Calculated properties

At the DFT-LDA level, CoCuAl (space group Imma) (at 12 GPa) shows a magnetic moment per atom of 0.23 μB/atom. According to PET-OMat-S (machine-learned potential), ordered In0.2Ga0.4Al0.4N (space group Cm, No. 8) (uniaxial [001] strain of +2.4%, laterally clamped) has a strain-induced change in total energy of 5.106 meV per atom and a uniaxial stress (tension positive) of 5.632 GPa. According to PBE+U, NiNa2O2 (space group P2_1/m, No. 11) (remark: doubtful: it includes the strain energy of another functional's geometry) has an E − E(P-3m1) of -144.6 meV per atom. According to DFT (PBEsol), a freestanding sheet of GaS (gallium monosulfide) (keeping the GaSe lattice) has a wavenumber of the lowest-lying optical phonon at the Brillouin zone centre (negative if imaginary) of 61.94 cm⁻¹. At the DFT (PBE) level, YTaO4 (yttrium orthotantalate) (space group P2_1, No. 4) ((001) in-plane biaxial strain of +2.4%, no out-of-plane cell relaxation) (remark: doubtful) shows an orientationally averaged effective hole mass (harmonic average) of 2.012 m₀. At the PBE0@PBE level, ordered Ge1.5Si1.5N4 (space group C2, No. 5) shows a calculated energy band gap of 4.95 eV. At the SCAN level, zinc-blende ZnO ((110) biaxial strain, ε = -4.5%) shows a mean atomic volume of 11.3 Å³ per atom. In experiments on unstrained ZnO (P63mc), the volume is 11.90 Å³/atom (293 K, diffraction). According to DFT (PBEsol), SbFeO2F2 (space group C2/c) (at 4 GPa) has a mean atomic volume of 12.3 Å³ per atom. When SbFeO2F2 (C2/c) at ambient pressure is measured, the volume is 13.15 Å³/atom (293 K, diffraction). According to r2SCAN meta-GGA, RbCl (rubidium chloride) (space group Fm-3m, No. 225) (keeping the KCl lattice) has a mean nearest-neighbor separation of 3.145 Å and a mean distance between the rubidium site and the 6 closest atoms of 3.145 Å. According to DFT (PBEsol), Al2PtTi3Hf3 (space group Amm2, No. 38) has a ΔHf of -0.41 eV per atom. At the GW (G0W0@PBE) level, Ruddlesden-Popper ZrSr2O4 (space group I4/mmm, No. 139) shows a calculated energy band gap of 4.97 eV. At the RPBE+D3 level, a freestanding sheet of Sb3GaSe4Te2 (remark: doubtful) shows an ionization potential (IP) of 4.84 eV. At the DFT (PBEsol) level, cadmoselite (cadmium(II) selenide) (+2% uniaxial strain parallel to [0001]) shows an avg. transverse strain εT of -0.624 %. According to MACE-MPA-0 (machine-learned potential), Ti2HfBa3O9 (space group Cm, No. 8) has a bulk modulus of 104 GPa. At the PET-OMat-S (machine-learned potential) level, InCu2Co (space group P4mm, No. 99) shows a wavenumber of the lowest-lying optical phonon at the Brillouin zone centre (negative if imaginary) of 121.4 cm⁻¹. At the rev-vdW-DF2 level, FeBr3 (iron tribromide) (space group P6_3/mcm, No. 193) (keeping the FeCl3 lattice) shows a mean nearest-neighbor separation of 2.376 Å and a mean distance between the bromine site and the 2 closest atoms of 2.376 Å. At the PBE+D3 level, ordered In0.5Ga0.5S (space group P6_3mc, No. 186) shows a C13 of 12.98 GPa, a C33 of 60.18 GPa and a C44 of 12.66 GPa. At the r²SCAN+D3(BJ) level, PtSnS4 (space group P2/m, No. 10) shows a mass per unit volume of 5.887 g/cm³, a mean nearest-neighbor separation of 2.422 Å, an a of 5.556 Å, a cell length b of 3.609 Å, a c-axis lattice parameter of 6.218 Å and a conventional unit-cell parameter β of 90.80 deg. At the DFT-LDA level, RhRu7 (space group Amm2, No. 38) shows a calculated energy band gap of 0.00 eV. According to DFT (PBE), Sr (strontium) (space group P6_3/mmc, No. 194) has a N(E) within ~0.2 eV of EF of 1.268 states/eV per atom and an average vF of 2.990 10⁵ m/s. At the LDA (VWN) level, zirconium sulfocarbide MAX phase (space group P6_3/mmc, No. 194) shows a calculated energy band gap of 0.00 eV. In experiments on it, the band gap is 0 eV (211 MAX phase, hexagonal, metallic, no gap). According to r2SCAN meta-GGA, VAuF4 (space group Pmmn, No. 59) has a largest atomic spin magnetic moment of 1.850 μB. At the DFT (PBE) level, Mn3SnN (space group R-3m) (at 12 GPa) shows an a of 5.349 Å, a c-axis lattice parameter of 6.793 Å, a mass per unit volume of 8.806 g/cm³, a mean nearest-neighbor separation of 2.067 Å, a shortest N–neighbor distance in the first coordination shell of 1.915 Å and a distance from nitrogen to the furthest atom in its first coordination sphere of 1.915 Å. According to revPBE, Zn3SiS (space group P3m1, No. 156) has a ΔHf of -0.02 eV per atom. According to PBE+D3(BJ), Al2NP (space group P-6m2, No. 187) has a ΔHf of 0.07 eV per atom. According to DFT-LDA, NdSe (space group Fm-3m) (on the lattice of NdTe) (remark: doubtful) has a N(E) within ~0.2 eV of EF of 3.199 states/eV per atom. According to optB88-vdW, half-Heusler BiMgLi (space group F-43m, No. 216) has a ΔHf of -0.48 eV per atom. At the DFT (PBEsol) level, CaSrSn2Se6 (space group Fm-3m) shows a mean atomic volume of 28.6 Å³ per atom. According to DFT (PBEsol), Ru2TaTi (space group P4/mmm, No. 123) ((110) biaxial strain, ε = +1%) has a calculated energy band gap of 0.00 eV. According to r²SCAN+rVV10, ZrGeSi (space group F222, No. 22) (keeping the TiGeSi lattice) has a N(E) within ~0.2 eV of EF of 0.278 states/eV per atom. At the r²SCAN+D3(BJ) level, AgGaS2 (silver gallium disulfide) (space group P3m1, No. 156) shows a N(E) within ~0.2 eV of EF of 0.683 states/eV per atom. According to r²SCAN+rVV10, AlGa2B3N6 (space group R3, No. 146) (1.5 GPa) has an orientationally averaged effective hole mass (harmonic average) of 1.094 m₀.